With r²SCAN, we obtain for YPdAl5 in P4/mmm, tetragonal (uniaxial [100] strain of +1%, laterally clamped) a density of states within about 0.2 eV of the Fermi level of 0.290 states/eV per atom, an energy relative to the unstrained cell of 1.120 meV/atom and a uniaxial stress, positive in tension of 1.945 GPa.
With SevenNet-l3i5 (machine-learned potential), we obtain for Sc5Co4Si in P4/mmm, tetragonal a shear modulus (Hill average) of 23.71 GPa, a Young's modulus (Hill average) of 66.39 GPa, an elastic constant C11 of 148.2 GPa, an elastic constant C12 of 89.58 GPa, an elastic constant C13 of 94.59 GPa and an elastic constant C33 of 144.5 GPa.
With HSE, we obtain for ScGa5B2N8 in P3m1 (on the lattice of ScAl5B2N8) a mean electron mass of 0.79 electron masses.
Calculations on MnFe5Al4 in P4/mmm, tetragonal with SevenNet-l3i5 (machine-learned potential) yield a bulk modulus of 177 GPa.
With GGA-PBEsol, we obtain for Cu2HgSiSeTe3 in Cm, monoclinic (Cm ordered phase, 67% dissimilar pairs) a density of states within about 0.4 eV of the Fermi level of 0.101 states/eV per atom.
Calculations on ethylene glycol (C2H6O2) with MACE-MPA-0+D3(BJ) (machine-learned potential) yield a volume of 8.6 Å³ per atom.
Calculations on Sc2SnN3 in P-3m1, trigonal with r²SCAN yield a density of states within about 0.2 eV of the Fermi level of 0.226 states/eV per atom.
Calculations on FeCoPd2 in Pmmm, orthorhombic with GGA-PBEsol yield a calculated band gap of 0.00 eV.
Calculations on KScSeTe in R3m, rhombohedral with LDA yield an energy of formation of -1.55 eV per atom.
Calculations on Fe2Al3Si in Fd-3m, cubic with r²SCAN yield a lattice constant a of 10.67 Å, a density of 4.832 g/cm³ and a mean distance to the nearest neighbour of 2.407 Å. Experimentally, Fe2Al3Si (Fd-3m) has a = 10.806 Å (single crystal, single-crystal X-ray diffraction).
Calculations on Mn5B6 in Cmmm, orthorhombic (ISPIN = 1) with r2SCAN+rVV10 yield a density of states within about 0.4 eV of the Fermi level of 0.948 states/eV per atom.
Calculations on Cd2Hg4S3Se3 in P3m1, trigonal with r²SCAN yield an energy of formation of -0.39 eV per atom.
With r²SCAN, we obtain for Mg4Ir4Ga2SiGe in I4mm, tetragonal a density of states within about 0.4 eV of the Fermi level of 0.255 states/eV per atom.
With r2SCAN+rVV10, we obtain for SbInPAs in R3m, rhombohedral a density of states within about 0.2 eV of the Fermi level of 0.133 states/eV per atom.
Calculations on Co5AgAl6 in Cmmm, orthorhombic with GGA-PBEsol yield a volume of 12.0 Å³ per atom.
With rVV10, we obtain for C22H16N2 in P21/c, monoclinic (at 1 gigapascals) a volume of 9.2 Å³ per atom. When C22H16N2 (P21/c) at ambient pressure is measured, the volume is 10.29 Å³/atom (120 K, diffraction).
Calculations on C14H8ClNO2 in P212121, orthorhombic (at 4.5 gigapascals) with HSE06+D3(BJ) (remark: doubtful: the cell isn't fully relaxed) yield a calculated band gap of 2.60 eV.
Calculations on Ru4PtGa5 in P4/mmm with HISS yield a calculated band gap of 0.00 eV.
Calculations on CsSrCO3F in P-6m2 (-1% biaxial strain in the (11-20) plane) with HSE06+BSE yield a binding energy of the lowest direct exciton of 1.916 eV and a refractive index at 589 nm with excitons of 1.695.
With DD-PBE0, we obtain for HgMg2ZnTe4 in Pmm2 a calculated band gap of 1.67 eV.
Calculations on zinc-blende CdS with GGA-PBEsol yield a calculated smallest direct gap of 1.008 eV. Experiment gives it a band gap of 2.4 eV (sphalerite).
With GGA-PBEsol, we obtain for CuAuInAlTe4 in I-4, tetragonal a volume of 29.5 Å³ per atom.
Calculations on SnPt3Te8 in C2/m with r2SCAN+rVV10 yield a density of states within about 0.4 eV of the Fermi level of 0.339 states/eV per atom.
With GGA-PBEsol, we obtain for K2ScAlF4Cl4 in I4/mmm, tetragonal an energy of formation of -2.78 eV per atom.
Calculations on θ-Al2O3 (shear strain of +1.12% between the [100] and [010] directions) with GGA-PBEsol yield a hole mass (harmonic mean over directions) of 4.165 m_e, an energy relative to the unstrained cell of 0.442 meV/atom and a shear stress of 1.347 GPa.
With r²SCAN, we obtain for Mn3Sn in Pm-3m (remark: not the ground state) a net moment of 2.82 μB per atom.
Calculations on Mn7Cr in I4/mmm, tetragonal with r²SCAN (remark: doubtful) yield a density of states within about 0.2 eV of the Fermi level of 0.418 states/eV per atom, a spin polarisation near the Fermi level of 97.47 %, a shear modulus (Hill average) of 98.57 GPa, a Young's modulus (Hill average) of 232.9 GPa, an elastic constant C11 of 263.5 GPa and an elastic constant C12 of 30.41 GPa.
With PBEsol+DMFT, we obtain for HTT La2NiO4 (remark: not the ground state) a largest lasting moment of a d shell in the paramagnet of 1.825 μB and a largest instantaneous moment of a d shell of 1.881 μB.
With r²SCAN, we obtain for Ni4CrSe8 in F-43m, cubic (remark: not the ground state) a net moment of 0.45 μB per atom.
Calculations on C6Br4O6Ru2 in C2/m, monoclinic (at 2 gigapascals) with HSE06+D3 yield a lattice constant a of 10.29 Å, a lattice constant b of 7.186 Å, a lattice constant c of 9.099 Å, a density of 3.565 g/cm³, a mean distance to the nearest neighbour of 1.532 Å and a shortest distance from Br to its first shell of neighbours of 2.538 Å.
With MACE-MPA-0 (machine-learned potential), we obtain for NbHf2SiC4 in P3m1 a volume of 14.4 Å³ per atom.
Calculations on A-type Eu2O3 with HSE yield a net moment of 2.40 μB per atom.